DFT results

When Ag3 Cr1 Te4 (Ima2) is calculated with DFT-r2SCAN, the magnetic moment per atom is 0.32 μB/atom.
When S5 Sn1 Te1 V2 (P3m1) is calculated with PBEsol+SOC, the magnetic moment per atom is 0.16 μB/atom.
We ran LDA (VWN) on Co9 Ga2 Zn1 (P4/mmm) (in the Cu₉ZnGa₂ lattice) and found that its magnetic moment per atom is 1.06 μB/atom.
We ran PBEsol+SOC on vanadium ditelluride (P6̄m2) and found that its magnetic moment per atom is 0.31 μB/atom.
When Fe2 Pt2 V1 (C2/m) ([010] axis strained uniaxially by -2%) is calculated with DFT-r2SCAN (remark: doubtful), the magnetic moment per atom is 0.91 μB/atom.
When As2 Co1 U1 (P4/nmm) is calculated with DFT-PBEsol, the magnetic moment per atom is 0.48 μB/atom. As measured, it has a saturation moment per atom of 0.45 μB.
We ran TASK on CsReCl6 (R-3m) (at 3 GPa) and found that its magnetic moment per atom is 0.25 μB/atom.
When FeCoB2 (Amm2) is calculated with DFT-PBEsol, the magnetic moment per atom is 0.18 μB/atom.